Computed values

With PET-MAD-S 1.6 (machine-learned potential), we obtain for trigonal ZrHgNSb (space group P3m1) (remark: doubtful: it relaxed to a cell whose proportions differ from the given one's by over 8%) a C11 of 56.68 GPa, a C12 of 20.56 GPa, a C13 of 43.56 GPa, a C33 of 99.02 GPa and a C44 of -3.13 GPa. Calculations on triclinic ZnHgCd₃Se₅ (space group P1) (ordered, space group Cm, 33% unlike pairs) with PET-OMAD-S (machine-learned potential) yield a volume of 27.0 Å3/atom. Calculations on monoclinic MnCuO₂ (space group C2/m) (+5.4% shear, axes [001] and [010]) with GGA-PBEsol (remark: not the ground state) yield a ⟨dNN⟩ of 1.848 angstrom, a d_min(O–first shell) of 1.824 angstrom and a maximum first-shell bond length around oxygen of 1.940 angstrom. Calculations on monoclinic Zn₃CuO₄ (space group Cm) with GGA-PBEsol yield a ΔEf of -1.19 eV/atom. Calculations on hexagonal Si₃N₄ (space group P6₃/m) (under an applied pressure of 20 GPa) with PBEsol+D3(BJ) yield a volume of 9.7 Å3/atom. Experiment gives Si3N4 (P63/m) at ambient pressure a volume of 10.42 Å³/atom (diffraction). With GGA-PBEsol, we obtain for monoclinic Ag₈YCs (space group C2/m) (remark: doubtful: it includes the strain energy of another functional's geometry) a ΔEf of 0.12 eV/atom. Calculations on hexagonal GaAlNi₈La₂ (space group P6̄m2) with GGA-PBEsol yield a calculated bandgap of 0.00 eV. With SevenNet-l3i5 (machine-learned potential), we obtain for orthorhombic Zr₂HfGeO₈ (space group Pmm2) a ΔEf of -2.80 eV/atom. With DFT-LDA, we obtain for tetragonal Zn₄CdTe₅ (space group I4̄m2) (uniaxial strain ∥ [001]: +1%) a calculated minimum direct band gap of 1.054 eV. Calculations on tetragonal TiZrPb₂O₆ (space group P4mm) (ordered, space group P4mm, 33% unlike pairs) with r²SCAN+rVV10 (remark: doubtful: it relaxed to a cell whose proportions differ from the given one's by over 8%) yield a volume of 13.5 Å3/atom. Calculations on orthorhombic In₂Ca₂O₅ (space group Ima2) (under biaxial strain of +1% in the (001) plane) with GGA-PBE yield a strain energy Es of 1.794 meV per atom and a mean in-plane stress σ∥ (positive = tensile) of 1.965 GPa. Calculations on WTiV2Se8 (space group C2/m) with r²SCAN+rVV10 yield a magnetic moment per atom of 0.31 μ_B/atom. Calculations on cubic ZrHfSr₂O₆ (space group Fm3̄m) (under an applied pressure of 3 GPa) with LAK (remark: doubtful) yield a reciprocal of the direction-averaged inverse hole effective mass of 1.275 m_0. With GGA-PBE, we obtain for rhombohedral Ni₃Y₂PCl (space group R3m) an electronic DOS in a window of about ±0.2 eV centered on the Fermi energy of 0.506 states/eV per atom. With r²SCAN, we obtain for tetragonal SnCd₃S₂Te₂ (space group P4/mmm) an electronic DOS in a window of about ±0.2 eV centered on the Fermi energy of 0.137 states/eV per atom. Calculations on trigonal BAl₃N₄ (space group P3m1) with GGA-PBE yield a theoretical density of 3.217 g cm⁻³, a ⟨dNN⟩ of 1.770 angstrom, a lattice parameter a of 3.011 angstrom, a c-axis lattice parameter of 9.714 angstrom and a mean distance between the boron site and the 4 closest atoms of 1.742 angstrom.